Simulation summary

Experiment gives MnGe (B20 cubic, P213) an ordered moment of 1.83 μB (for Mn, 10 K, neutron powder diffraction). Experiment gives MnGe (B20, P213) a saturation moment per atom of 0.95 μB (in a saturating field, 5 K, approximate; field-induced technical saturation above about 13 T, helimagnet, magnetization curves). According to r2SCAN meta-GGA, MnGe (P6<sub>3</sub>/mmc, hexagonal) has a largest local moment of 3.32 μ_B, a μ_0M_s of 1.10 T and an abs(P(E<sub>F</sub>)) of 25 %.

According to r2SCAN meta-GGA, Li9WN5 (I-4) has an incompressibility of 72 GPa.

At the HSE06 hybrid DFT level, Gd<sub>2</sub>V<sub>2</sub>O<sub>2</sub>Se<sub>3</sub> (C2/m, monoclinic) shows a calculated E<sub>g</sub> of 2.45 eV.

According to derived from a search for surface states (r2SCAN+rVV10), BaPbS<sub>2</sub> (Amm2, orthorhombic) has a semi-local surface gap normalised to the bulk value, E<sub>g</sub>,surf/E<sub>g</sub>,bulk of 98 %.

According to r2SCAN+rVV10, a Mo<sub>3</sub>Ga<sub>3</sub>Si<sub>2</sub>As(001) slab (C2, monoclinic) has a surface formation energy of 2.18 J m⁻².

According to r2SCAN meta-GGA, interstitial O in Ba4Y2Cu7O14 (Cmmm) has a single-atom oxygen binding energy in the host of 1.02 eV, a relaxation volume of one O interstitial of -1.3 Å3, a change in total magnetization of the cell upon insertion of one O atom of -0.27 μ_B and an unsigned volume change induced by one extra oxygen atom of 1.3 Å3.

According to DD-r2SCANH with spin-orbit coupling, PbIn<sub>16</sub>Se<sub>7</sub>S<sub>16</sub> (Cmm2, orthorhombic) has a calculated E<sub>g</sub> of 2.42 eV.

According to r2SCAN meta-GGA, MgAu<sub>2</sub>HfO<sub>4</sub> (Pbcm, orthorhombic) has a volume per atom of 13.5 Å^3/atom.

According to r2SCAN+rVV10, ZnAlSbTe (I2<sub>1</sub>2<sub>1</sub>2<sub>1</sub>, orthorhombic) has a total magnetic moment per atom of 0.00 Bohr magnetons per atom.

At the r2SCAN meta-GGA level, CuRu2O6 (P321) shows an elastic shear modulus of 106 GPa and an elastic modulus (E) of 277 GPa.

According to r2SCAN meta-GGA, Li18Cd11Sn9SbHS39 (P1) has a ρ of 3.46 g/cm^3, an E<sub>compound</sub> − E<sub>competing</sub> phases of 26 meV/atom and an E<sub>coh</sub> per atom of 3.35 eV per atom.

At the r2SCAN meta-GGA level, FeNiP (P-62m, hexagonal) shows a total magnetic moment per atom of 0.00 Bohr magnetons per atom.

According to r2SCAN meta-GGA, the (001) Sc17RuTaMo2O36 surface (P1) has a surface formation energy of 0.85 J m⁻².

According to r2SCAN+rVV10, CaMgC<sub>3</sub> (P2<sub>1</sub>/m, monoclinic) has a heat of formation of -0.05 eV per atom.

At the a search for surface states (r2SCAN) level, Mg<sub>5</sub>Zn<sub>2</sub>O<sub>7</sub> (R-3m, rhombohedral) shows a calculated total extent of surface states into the band gap of 0.45 eV, a calculated energy by which filled surface states extend into the bandgap of 0.08 eV and a calculated extension of empty surface states into the gap from the conduction band edge of 0.37 eV.

According to r2SCAN meta-GGA, the (110) surface of GaAlF6 (Fm-3m) has an E<sub>vac</sub> − E<sub>VBM</sub> of 10.77 eV.

In experiments on Nb3Si (P42/n), the density is 7.52 g/cm³ (Ti3P type, from lattice parameters). According to r2SCAN meta-GGA, tetragonal Nb<sub>3</sub>Si has a ρ of 7.49 g/cm^3, an E<sub>compound</sub> − E<sub>competing</sub> phases of 11 meV/atom, an E<sub>coh</sub> per atom of 6.47 eV per atom and a D(E<sub>F</sub>) of 0.60 per eV per atom.

According to HSE06 hybrid DFT, SiBAsO6 (P1) has a calculated smallest direct gap of 6.25 eV.

According to HSE06 hybrid DFT, NaBiHf<sub>2</sub>O<sub>6</sub> (R3, rhombohedral) has a calculated E<sub>g</sub> of 4.43 eV.

At the r2SCAN+rVV10 level, CuNi<sub>2</sub>Te<sub>2</sub> (Pmm2, orthorhombic) shows an elastic shear modulus of 42 GPa and an elastic modulus (E) of 109 GPa.

According to r2SCAN+rVV10, a LiAsN<sub>2</sub>(110) slab (I-42d, tetragonal) (against: water) (remark: a learned potential puts a cut that couldn't be used 0.29 J/m² lower) has a VBM depth below vacuum (semi-local functional) of 6.89 eV and a semilocal EA of 2.83 eV.

According to DFT (PBEsol), the (170) surface of TiReB3 (Cmcm) has a surface formation energy of 2.78 J m⁻².

At the r2SCAN meta-GGA level, the (112) surface of MnCoPtSn (P42/mmc) shows a ΔE_O* (r2SCAN) of 0.00 eV.

According to the study of adsorption in HSE06 (starting from r2SCAN's structures), a MgCd<sub>2</sub>O<sub>3</sub>(01-12) slab (P-3m1, trigonal) (slab: large) (remark: at this coverage) has a hybrid-DFT (HSE06) adsorption energy for *H of -0.17 eV.

At the r2SCAN meta-GGA level, CoRuAs (P-62m) shows a heat of formation of -0.07 eV per atom.

According to r2SCAN+rVV10, Zn<sub>2</sub>BeTe<sub>3</sub> (Cc, monoclinic) has an elastic shear modulus of 30 GPa and an elastic modulus (E) of 76 GPa.

According to r2SCAN meta-GGA, Mo<sub>2</sub>Ga<sub>3</sub> (P4/mbm, tetragonal) has a calculated E<sub>g</sub> of 0.00 eV.

At the r2SCAN+rVV10 level, Ag2HgSnTe4 (Pmn2_1, #31) shows a heat of formation of -0.14 eV per atom.

In experiments on Cr (Im-3m), the band gap is 0 eV (a metal, no gap). At the r2SCAN meta-GGA level, Cr (Im-3m) (no spin) shows a calculated E<sub>g</sub> of 0.00 eV.

According to r2SCAN+rVV10, RbHgF<sub>3</sub> (Pnma, orthorhombic) has a heat of formation of -2.21 eV per atom.

At the r2SCAN meta-GGA level, Ca<sub>2</sub>Fe<sub>2</sub>O<sub>5</sub> (Ima2, orthorhombic) shows an elastic shear modulus of 61 GPa and an elastic modulus (E) of 159 GPa.

According to r2SCAN meta-GGA, Co<sub>3</sub>Ga<sub>4</sub> (Cmmm, orthorhombic) has a heat of formation of -0.15 eV per atom.